Calculated properties

Fe2WGe [Fm-3m] | DFT-PBE | V/N: 13 Å³ per atom
Co2Ni [Immm] | DFT-r2SCAN | V/N: 11 Å³ per atom
FeAuF5 [P-1] | r²SCAN+U | V/N: 14 Å³ per atom
TlTaO4 [I4_1/a] | HSE06+D3 | V/N: 12 Å³ per atom
TiTaSi4 [P6_222] | DFT-r2SCAN | V/N: 14 Å³ per atom
RhPd2Pt2Zn5 [R-3m], no spin | DFT-r2SCAN | V/N: 14 Å³ per atom
HfBr4 [P2/c], no spin | DFT-PBE | V/N: 42 Å³ per atom
La2PoI2 [P-3m1] | DFT-PBE | V/N: 44 Å³ per atom
Ca2TiSiO6 [P2_1/c] | DFT-HSE06 | V/N: 10 Å³ per atom; vs observed: Ca2TiSiO6 (Fm-3m): volume = 10.17 Å³/atom (diffraction)
PmRu2P2 [I4/mmm] | DFT-r2SCAN | V/N: 16 Å³ per atom
YCo4Ga [Cmmm] | DFT-PBE | V/N: 14 Å³ per atom
LiMnO3 [C2/m] | r²SCAN+U | V/N: 10 Å³ per atom
Si3B2C3S2 [P3m1] | r²SCAN+rVV10 | V/N: 12 Å³ per atom
Na2Ga2O(BO3)2 [P-31c] | DFT-r2SCAN | V/N: 12 Å³ per atom
Ca4InBr2Cl [Cmmm] | r²SCAN+rVV10 | V/N: 29 Å³ per atom
double perovskite Rb2AgSbCl6 | DFT-r2SCAN | V/N: 30 Å³ per atom
K2PdP2 [Cmcm] | DFT-r2SCAN | V/N: 26 Å³ per atom; vs observed: volume = 26.05 Å³/atom (diffraction)
Gd6BSb2 [P-62m] | DFT-PBE | V/N: 27 Å³ per atom
ScAl2CON [R-3m] | DFT-r2SCAN | V/N: 11 Å³ per atom
ThCoGe [P4/nmm] | DFT-r2SCAN | V/N: 20 Å³ per atom
PaCo2Be2 [I4/mmm] | DFT-PBE | V/N: 13 Å³ per atom
CoPtO3 [Fddd] | r²SCAN+U | V/N: 11 Å³ per atom
RbVCl3 [P6_3/mmc] | DFT-r2SCAN | V/N: 26 Å³ per atom; vs observed: volume = 25.77 Å³/atom (diffraction)
BaBe2Al2HfO8 [P-3] | DFT-HSE06 | V/N: 11 Å³ per atom
Ta2WCu2Si2 [I4/mmm] | DFT-PBE | V/N: 14 Å³ per atom
zeta′-Au5Sn | DFT-r2SCAN | V/N: 18 Å³ per atom; vs observed: volume = 17.88 Å³/atom (diffraction)
hexagonal antiperovskite NaBa3N | DFT-r2SCAN | V/N: 44 Å³ per atom
Pb2HgCl6 [P-1] | r²SCAN+rVV10 | V/N: 26 Å³ per atom
Cs3AcCl6 [R-3] | DFT-PBE | V/N: 47 Å³ per atom
BaLaSbO4 [I4mm] | DFT-r2SCAN | V/N: 18 Å³ per atom
delta-AuSn [P63/mmc] | r²SCAN+rVV10 | V/N: 23 Å³ per atom; vs observed: volume = 22.35 Å³/atom (diffraction)
LuTaO4 [P2_1] | DFT-PBE | V/N: 12 Å³ per atom; vs observed: LuTaO4 (P2/c): volume = 11.92 Å³/atom (diffraction)